DFT results

TiTaB2 (P4/mmm) by RPBE -> density of states within about 0.2 eV of the Fermi energy 0.333 states/eV per atom, ⟨vF⟩ 7.125 10⁵ m/s
LaAl2As2 (P-3m1) by r²SCAN -> density of states within about 0.2 eV of the Fermi energy 0.578 states/eV per atom, polarization-averaged intraband plasma energy 4.964 eV, in-plane Drude plasma frequency 5.295 eV, Drude plasma energy ħω_p along the c axis 4.224 eV, product of resistivity and electron mean free path, averaged over directions 12.47 10⁻¹⁶ Ω m², ab-plane ρ × λ 10.89 10⁻¹⁶ Ω m²
MgCu2 (Fd-3m) by LAK -> density of states within about 0.2 eV of the Fermi energy 0.413 states/eV per atom
CsCl-type GaRu by PBEsol -> density of states within about 0.2 eV of the Fermi energy 0.890 states/eV per atom, ⟨vF⟩ 4.819 10⁵ m/s, Voigt–Reuss–Hill shear modulus 103.0 GPa, E_VRH 268.7 GPa, C11 330.9 GPa, C12 176.8 GPa
Y2C (R-3m), (0001) in-plane biaxial strain of +4.5% by LDA -> density of states within about 0.2 eV of the Fermi energy 1.116 states/eV per atom, ⟨vF⟩ 1.901 10⁵ m/s, elastic strain energy 51.09 meV/atom, mean in-plane stress (negative in compression) 7.610 GPa
TaVN2 (Pmm2) by LDA -> density of states within about 0.2 eV of the Fermi energy 0.104 states/eV per atom
Pt2Ga3 (P-3m1), fixed Ni2Ga3 cell by SCAN -> density of states within about 0.2 eV of the Fermi energy 0.139 states/eV per atom
CsCl-type RuSi (Pm-3m) by PBEsol (remark: doubtful) -> density of states within about 0.2 eV of the Fermi energy 0.127 states/eV per atom
V3S2 (R32) by LDA -> density of states within about 0.2 eV of the Fermi energy 1.122 states/eV per atom
fcc Ca by PBEsol (remark: doubtful: the average over energy may be far from the value at the Fermi level itself, and can even change the other way) -> density of states within about 0.2 eV of the Fermi energy 1.290 states/eV per atom
fluorite-type NiSi2 by r²SCAN -> density of states within about 0.2 eV of the Fermi energy 0.271 states/eV per atom, ⟨vF⟩ 6.651 10⁵ m/s, polarization-averaged intraband plasma energy 5.350 eV, product of resistivity and electron mean free path, averaged over directions 13.86 10⁻¹⁶ Ω m²; vs measured: plasma energy = 4.6 eV (Drude fit to optical constants)
HfTa3C4 (P4/mmm) by PBEsol -> density of states within about 0.2 eV of the Fermi energy 0.308 states/eV per atom, Voigt–Reuss–Hill shear modulus 219.6 GPa, E_VRH 536.2 GPa, C11 594.6 GPa, C12 230.7 GPa, C13 135.2 GPa
TiVCN (P3m1) by r²SCAN -> density of states within about 0.2 eV of the Fermi energy 0.259 states/eV per atom, ⟨vF⟩ 3.373 10⁵ m/s, Voigt–Reuss–Hill shear modulus 150.8 GPa, E_VRH 386.6 GPa, C11 561.9 GPa, C12 175.3 GPa
WTiN (R3m), fixed WMoN cell by PBEsol -> density of states within about 0.2 eV of the Fermi energy 0.723 states/eV per atom, ⟨vF⟩ 3.276 10⁵ m/s, polarization-averaged intraband plasma energy 4.509 eV, in-plane Drude plasma frequency 4.287 eV, Drude plasma energy ħω_p along the c axis 4.922 eV, product of resistivity and electron mean free path, averaged over directions 8.965 10⁻¹⁶ Ω m²
Nb (Im-3m) by revPBE -> density of states within about 0.2 eV of the Fermi energy 1.567 states/eV per atom, ⟨vF⟩ 5.434 10⁵ m/s, polarization-averaged intraband plasma energy 8.969 eV, product of resistivity and electron mean free path, averaged over directions 4.001 10⁻¹⁶ Ω m²; vs measured: plasma energy = 7.91 eV (from infrared Drude fit, optical), product of resistivity and mean free path = 3.7 10⁻¹⁶ Ω m² (the empirical constant of Goodman and Kuhn)
HfNbCN (P3m1) by PW91 -> density of states within about 0.2 eV of the Fermi energy 0.177 states/eV per atom, ⟨vF⟩ 4.651 10⁵ m/s